Calculated properties

At the LDA level, orthorhombic RuPtCu₂Al₈ in C222 (-2.25% (001) biaxial strain) shows a volume of 14 Å³/atom.
At the PBEsol level, Zn<sub>2</sub>HfSnO<sub>6</sub> in P2<sub>1</sub>/c, No. 14 (biaxially strained by -3% in the (010) plane) shows a volume of 11 Å³/atom.
According to PET-OMAD-S (machine-learned potential), L12 ScGa<sub>3</sub> in Pm-3m, No. 221 has a volume of 17 Å³/atom. In the lab, it shows a volume of 17.17 Å³/atom (diffraction).
At the SevenNet-l3i5 (machine-learned potential) level, Ga<sub>4</sub>P<sub>3</sub>Sb in Amm2, No. 38 shows a volume of 23 Å³/atom.
At the MACE-MPA-0 (machine-learned potential) level, anti-Ruddlesden-Popper Ca4Sb2O in I4/mmm shows a volume of 26 Å³/atom. In the lab, it shows a volume of 25.53 Å³/atom (diffraction).
According to rev-vdW-DF2, purple plague (AuAl<sub>2</sub>) (under 8 GPa) has a volume of 17 Å³/atom. When AuAl2 (Fm-3m) at ambient pressure is measured, the volume is 18.00 Å³/atom (diffraction).
According to PBE, rock-salt LaSe in Fm-3m, No. 225 has a volume of 28 Å³/atom. Experimentally, it has a volume of 27.65 Å³/atom (diffraction).
At the GFN1-xTB (tight binding) level, BiSe in Fm-3m, No. 225 (under 2 GPa) shows a volume of 26 Å³/atom. In experiments on BiSe (Fm-3m) at ambient pressure, the volume is 26.87 Å³/atom (diffraction).
According to PBE, B2 RuAl in Pm-3m has a volume of 14 Å³/atom. Experiment gives it a volume of 13.39 Å³/atom (diffraction).
At the r2SCAN level, monoclinic CuGaSiO₄ in Cc (+1% (001) biaxial strain) shows a volume of 11 Å³/atom.
According to PBE+U, Li<sub>7</sub>Fe<sub>4</sub>VO<sub>12</sub> in C2, No. 5 has a volume of 9 Å³/atom.
According to r2SCAN, Li<sub>5</sub>PS<sub>4</sub>Cl<sub>2</sub> in Amm2, No. 38 (-1.5% strain applied along the [010] axis) has a volume of 18 Å³/atom.